In the lab, unstrained S2W (P63/mmc) shows a smallest direct gap of 1.97 eV (spectroscopic ellipsometry). At the RPBE level, S2W (P6_3/mmc, #194) (+3% uniaxial strain parallel to [11-20]) shows a calculated smallest direct gap of 1.665 eV.

At the DFT (r2SCAN) level, BaGeMoO6 (P312, #149) shows a calculated smallest direct gap of 1.994 eV.

According to PET-OMat-S (machine-learned potential), ordered Ta0.5Nb0.5C (P-6m2, #187) has a bulk modulus of 270 GPa.

At the DFT (r2SCAN) level, ordered GeSe0.5Te0.5 (P4/mmm, #123) shows a volume of 24.5 Å³ per atom.

At the PBEsol+D3(BJ) level, Br4Cs6O (R-3c, #167) ((0001) in-plane biaxial strain of +1.6%, no out-of-plane cell relaxation) shows a calculated band gap of 1.78 eV.

At the DFT (r2SCAN) level, NiInSn2 (P-6m2) (on the lattice of AuInSn2) (remark: doubtful) shows a density of states within about 0.2 eV of the Fermi level of 0.682 states/eV per atom.

According to vdW-DF2, Hf2ZrSe3Te3 (Cm) (+2% uniaxial strain along [010], other dimensions held) has a density of states within about 0.2 eV of the Fermi level of 0.143 states/eV per atom.

Experimentally, AlO3Y (P63/mmc) has a volume of 12.34 Å³/atom (diffraction). According to DFT-PBEsol, AlO3Y (I4/mcm, #140) has a volume of 10.1 Å³ per atom.

According to DFT-PBEsol, ordered Mg0.2Zn0.8O (C2/m, #12) (under biaxial strain of -0.5% in the (001) plane) has an electron effective mass of 0.22 electron masses.

At the DFT-PBE level, Hf2Li6O7 (C2/c, #15) (under biaxial strain of +3% in the (001) plane) shows an electron effective mass of 0.83 electron masses.

According to optB88-vdW, AsBi2ClSc2 (P3m1, #156) has a density of states within about 0.4 eV of the Fermi level of 0.764 states/eV per atom.

At the DFT-PBE level, PbZn2 (Fd-3m, #227) shows a density of states within about 0.2 eV of the Fermi level of 0.469 states/eV per atom.

According to DFT-PBEsol, ordered In0.25Ga0.25Al0.5As0.25Sb0.75 (Pm, #6) (-2% uniaxial strain parallel to [010]) has an energy relative to the unstrained cell of 2.743 meV/atom and a uniaxial stress, positive in tension of -1.516 GPa.

At the DFT-PBE level, CTa (P6_3/mmc, #194) (at p = 3 GPa) shows a density of states within about 0.2 eV of the Fermi level of 0.408 states/eV per atom.

According to DFT (LDA), a 2D slab of ordered Mo0.5W0.5STe (remark: doubtful) has an ionization energy of 5.97 eV.

At the rev-vdW-DF2 level, Br3P (P6_3, #173) (under biaxial strain of -0.5% in the (0001) plane) shows an energy relative to the unstrained cell of 0.147 meV/atom and a mean in-plane stress, positive in tension of -0.066 GPa.

Experimentally, PdSi (Pnma) has a = 5.65, b = 3.4, c = 6.15 Å (powder, X-ray diffraction, on the paper's own axes) and a density of 7.69 g/cm³. At the DFT (LDA) level, MnP-type PdSi (Pnma) shows a lattice constant a of 5.514 Å, a lattice constant b of 3.447 Å, a lattice constant c of 6.035 Å, a density of 7.790 g/cm³ and a mean distance to the nearest neighbour of 2.416 Å.

According to MACE-MPA-0 (machine-learned potential), Ge3Si3N8 (Pm) (at 4 GPa) has a volume of 11.4 Å³ per atom.

According to SevenNet-l3i5 (machine-learned potential), O6Pb2SnTi (P4/mmm, #123) has an elastic constant C44 of 81.38 GPa.

According to DFT-PBE, Al3C3Mo4Sc2 (Cmcm, #63) (under biaxial strain of -1.6% in the (001) plane) has a lattice constant a of 9.243 Å, a lattice constant b of 5.299 Å, a lattice constant c of 13.70 Å, a density of 5.847 g/cm³, a mean distance to the nearest neighbour of 2.252 Å and a shortest distance from Al to its first shell of neighbours of 2.654 Å.

At the PET-MAD-S 1.6 (machine-learned potential) level, WGeSi (I4mm) (+2.25% biaxial strain in the (100) plane, other dimensions held) shows an energy relative to the unstrained cell of 19.53 meV/atom and a mean in-plane stress, positive in tension of 9.450 GPa.

As measured, Ti (P63/mmc) has a volume of 17.64 Å³/atom (diffraction). According to GFN1-xTB (tight binding), Ti (I4/mmm, #139) has a volume of 18.5 Å³ per atom.

At the hybrid DFT (HSE06) level, CsH2O4P (P2_1, #4) ((001) in-plane biaxial strain of -2.4%, no out-of-plane cell relaxation) shows a calculated band gap of 7.41 eV.

According to DFT (r2SCAN), Bi2RuFeO6 (R3) (remark: doubtful: it includes the strain energy of another functional's geometry) has a formation energy of -1.27 eV per atom.

At the rev-vdW-DF2 level, Ge2Sc2Te5 (P-3m1, #164) shows a volume of 28.5 Å³ per atom.

At the PET-OMAD-S (machine-learned potential) level, AlAsGa2P2 (P3m1, #156) (under biaxial strain of -2.4% in the (0001) plane) shows a volume of 20.3 Å³ per atom.

According to DFT (LDA), GaInNSb (Pmc2_1, #26) (-1% uniaxial strain parallel to [001]) has a density of states within about 0.2 eV of the Fermi level of 0.123 states/eV per atom, an energy relative to the unstrained cell of 0.766 meV/atom and a uniaxial stress, positive in tension of -1.212 GPa.

At the DFT-PBEsol level, ordered GaP0.5As0.5 (P3m1, #156) (in the Al2PAs lattice) shows an electron effective mass of 0.14 electron masses.

At the DFT-PBEsol level, NaPSeTe (P3m1, #156) (at p = 4.5 GPa) shows a volume of 27.4 Å³ per atom.

Experimentally, AsMn (NiAs type, P63/mmc) has an ordered moment of 3.5 μB (powder, for Mn, 130 K, magnetic form factor extrapolated to zero scattering vector, neutron diffraction). According to DFT-PBEsol, AsMn (Fm-3m, #225) has a density of states within about 0.2 eV of the Fermi level of 0.633 states/eV per atom, a mean Fermi velocity of 6.250 10⁵ m/s, a spin polarisation near the Fermi level of -12.66 %, a largest spin moment on one atom of 3.360 μB and an energy relative to the Pnma structure of 309.8 meV/atom.

According to MACE-MPA-0 (machine-learned potential), Al5Co4NbTi2 (Pm, #6) (under biaxial strain of -0.75% in the (100) plane) has an energy relative to the unstrained cell of 1.108 meV/atom and a mean in-plane stress, positive in tension of -1.733 GPa.

According to DFT-PBEsol, CaGe2 (I4/mmm) has a volume of 21.3 Å³ per atom.